crystal; space group; system; observed; functional; remark; result
rhombohedral CdHgSeTe; R3m; -; -; DFT (PBEsol); -; volume 31.4 Å³/atom
Ni8Al4BiSb3; Cm; -; -; r2SCAN meta-GGA; doubtful: it includes the strain energy of another functional's geometry; formation enthalpy -0.24 eV per atom
(001)-oriented orthorhombic CsAgCl2 surface; -; film thickness 11.6 Å; -; DFT (PBE); -; CBM depth below vacuum 2.76 eV
CaSO4; F-43m; neutral S vacancy, 24-atom cell; -; DFT (PBE); -; total spin moment ms of the cell 6 μ_B
D0a MoNi3; -; -; volume 11.90 Å³/atom (diffraction); MACE-MPA-0 (machine-learned potential); -; volume 12.0 Å³/atom
trigonal TiSiC2; P3m1; -; -; DFT (PBE); -; lowest zone-center optical phonon frequency (negative if imaginary) 89.85 1/cm
(001)-oriented monoclinic GeSiO4 surface; P21; film thickness 21.1 Å; -; DFT (PBEsol); -; CBM depth below vacuum 5.24 eV
HfTiSi2; Pmc21; (010) surface, 10.2 Å film; -; PW91; -; work function 3.67 eV
AlB2-type magnesium diboride; -; O(i)^{0}, 24-site supercell, μ_B at the B-rich limit; -; r2SCAN+rVV10; doubtful: it includes the strain energy of another functional's geometry; formation enthalpy -1.63 eV
HfTaNbC3; Imm2; (010) surface, 6.7 Å film; -; DFT (PBEsol); -; surface energy 1.77 J m-2
(110)-oriented tetragonal Cd2SSe surface; P4/mmm; film thickness 11.1 Å; -; DFT-LDA; -; work function 5.41 eV
cubic Sr2HfTiO6; Fm-3m; -; -; DFT (PBEsol); -; "direction-averaged optical dielectric constant 5.226; directionally averaged long-wavelength refractive index 2.286; birefringence n∥ − n⊥ relative to the optic axis 0.000"
(11-20)-oriented L11 PtPd surface; R-3m; film thickness 6.9 Å; -; DFT (PBEsol); -; work function 4.94 eV
rhombohedral Fe2CoNi3O8; R-3m; -; -; rSCAN; -; net spin moment 1.07 μ_B/atom
MoWO6; P4mm; -; -; rSCAN; doubtful; harmonic average of the effective mass of holes over crystal directions 1.647 m0
(10-11)-oriented rhombohedral Sn4As3 surface; R-3m; film thickness 10.6 Å; -; DFT (PBEsol); -; "avg. NN distance rNN 2.745 Å; height difference between the highest and lowest nuclei in the film 9.840 Å; minimum distance between any two atoms 2.696 Å"
LiSi2N3; Cmc21; (110) surface, 4.6 Å film; -; DFT (PBEsol); -; surface energy 1.80 J m-2
rhombohedral NaLiNb2O6; R3; -; -; GW (G0W0@PBE); -; calculated bandgap 4.62 eV
GeSi2C2Sn; I-4m2; -; -; r2SCAN meta-GGA; -; volume 15.4 Å³/atom
(001)-oriented monoclinic ReCoSi2 surface; P21; film thickness 14.0 Å; -; DFT-LDA; doubtful: it includes the strain energy of another functional's geometry; surface energy 2.97 J m-2
orthorhombic GeS; Pnma; sheet, 3 layers; GeS (Pnma): electron affinity 4.11 eV (photoemission ionisation energy minus band gap); DFT-LDA; -; CBM depth below vacuum 3.86 eV
rhombohedral SrCdF4; R-3m; Sc(Sr), substitution level 1/4; -; WC; -; "calculated widest gap in the density of states around EF 3.915 eV; calculated HOMO-LUMO gap 0.000 eV"
InAlO3; Cm; -; -; PW91; -; volume 11.6 Å³/atom
(001)-oriented orthorhombic ZrTi2N3 surface; Immm; film thickness 9.3 Å; -; MACE-MPA-0 (machine-learned potential); -; surface energy 2.69 J m-2